Computed values

formula  symmetry  case  functional  remark  result  expt.
Sr2OBr2  Ibam  N substituting for O, 1 in 6  r²SCAN+D3(BJ)  -  net μ_spin per cell 1 Bohr magnetons; largest on-site spin moment 0.796 Bohr magnetons  -
RuCoCu (10-10)  P-3m1, trigonal  4.5 Å film  DFT-r2SCAN  -  total magnetic moment per atom 0.53 Bohr magnetons per atom  -
NaLi₂LaP₂ (11-20)  P-3m1, trigonal  10.7 Å film  MS1  -  CBM depth below vacuum 2.48 eV  -
Cd₂HgTe₃  Imm2, orthorhombic  -  SevenNet-l3i5 (machine-learned potential)  -  mean atomic volume 36.6 Å3/atom  -
ordered Hf₁.₅Ti₀.₅VSi₂Ge  Pmm2, orthorhombic  -  DFT (LDA)  -  N(E) within ~0.4 eV of E_F 0.739 states/eV per atom  -
Mg3Ir2Ag  P4/mmm  (110) surface, 6.7 Å film  PET-OMat-S (machine-learned potential)  -  γ_surf 1.37 J m⁻²  -
AcCN2F  P21/m  neutral F vacancy, 40-atom cell, from the pure elements  SevenNet-0 (machine-learned potential)  -  ΔE_f 3.91 eV  -
Fe₄CoPt₂Ni (110)  P4mm, tetragonal  7.5 Å film  DFT-PBEsol  -  vacuum work function 4.96 eV  -
HfNb2TiO8  Pm  Se substituting for O (site 4 of 8), 1 in 16  DFT-PBEsol  doubtful  substitutional energy 3.56 eV  -
Sc3HfAl8  R3m  Mg substituting for Sc (next to 12 Al, 1 Hf and 3 Sc), 1 in 12  DFT-r2SCAN  -  N(E) within ~0.4 eV of E_F 0.462 states/eV per atom  -
Mg₃Cd₃SSe₅  Cm, monoclinic  -  DFT-r2SCAN  -  Cd–neighbour distance averaged over the 4 closest atoms 2.635 Å; Mg–neighbour distance averaged over the 4 closest atoms 2.556 Å  -
ScInTe₂  R-3m, rhombohedral  -  DFT-r2SCAN  -  B_0 34 GPa  -
ordered ZnIn₁.₅Al₀.₅O₄  R-3m, rhombohedral  cadmium on the indium site, 1 in 6  DFT-PBEsol  -  substitutional energy 2.82 eV  -
orthorhombic perovskite ScAlO₃  -  molybdenum on the aluminum site, 1 in 8  DFT-PBEsol  -  net μ_spin per cell 3 Bohr magnetons  -
HgZn2Se3  Cc  -  DFT (LDA)  -  harmonic average of the effective mass of holes over crystal directions 0.096 m₀  -
HfCu8In3  P1  neutral In vacancy (next to 12 Cu, 3 Hf and 1 In), 36-atom cell, from the pure elements  PET-OMAD-S (machine-learned potential)  -  ΔE_f 1.42 eV  -
TiTaSb (001)  I4/mmm, tetragonal  21.4 Å film  DFT-HSE06  -  calculated energy band gap 0.00 eV  -
beta-Ti₃Au  Pm-3n, cubic  nickel on the titanium site, 1 in 24  rMS-RPBEl  -  N(E) within ~0.4 eV of E_F 1.000 states/eV per atom  -
LaRhNP (100)  P4/nmm, tetragonal  5.8 Å film  DFT-PBEsol  -  N(E) within ~0.2 eV of E_F 0.501 states/eV per atom  -
BiAs₃Se₆ (010)  P2₁/m, monoclinic  7.7 Å film  HISS  doubtful: it includes the strain energy of another functional's geometry  γ_surf 0.10 J m⁻²  -
TiAgAl₂ (100)  I-4m2, tetragonal  7.8 Å film  DFT-r2SCAN  -  vacuum work function 4.19 eV  -
CeCu2In  Fm-3m  (110) surface, 9.4 Å film  BEEF-vdW  doubtful  vacuum work function 3.39 eV  -
MnFeIr₄Ga₈  C2/m, monoclinic  -  DFT-PBEsol  -  mean atomic volume 14.7 Å3/atom  -
TaWGe₂Si₂ (110)  P4/mmm, tetragonal  9.3 Å film  DFT-HSE06  -  calculated energy band gap 0.00 eV  -
LaIrZn  P-62m, hexagonal  -  DFT-r2SCAN  -  heat of formation -0.68 eV per atom  -
Ti₄AlN₃  P6₃/mmc, hexagonal  arsenic on the aluminum site, 12.5% As  DFT-r2SCAN  -  unit-cell parameter a 2.986 Å; lattice parameter c 23.26 Å; average nearest-neighbor distance at the 12-coordinate dopant site 2.879 Å; volume change per atom -0.249 %  -
La2NbO5  I4/m  neutral La-on-Nb antisite, 32-atom cell  DFT-HSE06  -  calculated largest E_g near the Fermi energy 2.649 eV; calculated gap between the highest occupied and lowest unoccupied levels 2.649 eV  -
BaSe₃  Cmcm, orthorhombic  arsenic on the selenium site (5-fold site), 1 in 24  r²SCAN+D3(BJ)-ATM  -  net μ_spin per cell 1 Bohr magnetons; largest on-site spin moment 0.304 Bohr magnetons  -
WSi₂  Cmcm, orthorhombic  -  DFT-r2SCAN  -  mean atomic volume 13.7 Å3/atom  WSi2 (I4/mmm): volume 13.48 Å³/atom (diffraction)
SrAuAs  P-6m2  (11-20) surface, 4.4 Å film  DFT-r2SCAN  -  CBM depth below vacuum 2.90 eV  -
CaPdZn₂Ge  C2, monoclinic  aluminum on the zinc site (5-fold site), 1 in 10  DFT-r2SCAN  -  N(E) within ~0.4 eV of E_F 0.442 states/eV per atom  -
Cs₂PdBi₂  Cmcm, orthorhombic  -  DFT-r2SCAN  -  mean atomic volume 41.8 Å3/atom  -